- 2H delafossite CuInO₂: HSEsol calculated electronic band gap 1.70 eV
- TaSi₂CGe₂ [Cm, #8]: DFT (r2SCAN) average distance from the Ta site to the atoms in its nearest-neighbour shell 2.100 angstrom
- HfZr2TiO8 [C222], +3.6% biaxial strain in the (001) plane, other dimensions held: SevenNet-0 (machine-learned potential) strain energy per atom 39.22 meV per atom, mean in-plane stress (negative in compression) 11.77 GPa
- TiTaC₂ [Pmmn, #59], sheared by +3% between the [001] and [100] axes: DFT (r2SCAN) average distance from each atom to its closest neighbor 2.148 angstrom, minimum first-shell distance around Ta 2.162 angstrom, longest Ta–X distance (X = first-shell neighbor) 2.255 angstrom
- ZnSiO₃ [Imm2, #44], uniaxial strain ε = -2% along [010]: DFT (PBE) calculated electronic band gap 2.46 eV
- W2GeSiO8 [P3m1]: DFT (PBEsol) formation energy -1.73 eV per atom
- beta-Co: WC density of electronic states g(E) within roughly 0.2 eV on either side of the Fermi level 1.127 states/eV per atom, mean Fermi velocity ⟨v_F⟩ 3.789 10⁵ m/s, degree of spin polarisation around E_F -73.73 %, maximum local spin moment 1.668 Bohr magnetons; vs experimental value: Co (cubic close-packed (fcc), nanocrystalline, Fm-3m): ordered moment 1.8 μB (film, 21.6 nm, for Co, 300 K, SQUID magnetometry)
- Zn₄S₃O [Cm, #8], +2.4% biaxial strain parallel to (010), zero out-of-plane strain: PET-OMAD-S (machine-learned potential) strain energy per atom 11.82 meV per atom, mean in-plane stress (negative in compression) 4.360 GPa
- Y₂ScBiO₆ [R3, #146]: DFT (LDA) calculated direct gap E_g,dir 3.197 eV
- InGaAl₃N₅ [R3m, #160], -2% equibiaxial strain in (0001): DFT (r2SCAN) directionally averaged hole effective mass (harmonic mean) 0.717 m_0
- Tl₃PBr₆ [Fm3̄m, #225]: DFT (LDA) volume 31.8 Å^3/atom
- CoCuAl₂ [Fm3̄m, #225], lattice fixed to that of RhCuAl₂: LDA (VWN) density of electronic states g(E) within roughly 0.2 eV on either side of the Fermi level 0.575 states/eV per atom, mean Fermi velocity ⟨v_F⟩ 5.178 10⁵ m/s, maximum local spin moment 0.000 Bohr magnetons